At the r²SCAN level, Cs6LaSc(AsO4)4 in P2/m shows a V/N of 19.1 Å^3/atom.
At the r²SCAN level, Al2O3: the α-Al2O3(0001) surface with 2 Cl and 2 H added, structure 08b7dd shows an E − E_start of 0.01 eV.
According to r²SCAN, Pd3H2 in P-3m1 has a computed band gap E_g of 0.00 eV.
According to r²SCAN, M-neodymium tantalate has a V/N of 13.3 Å^3/atom. Experimentally, it has a volume of 13.12 Å³/atom (diffraction).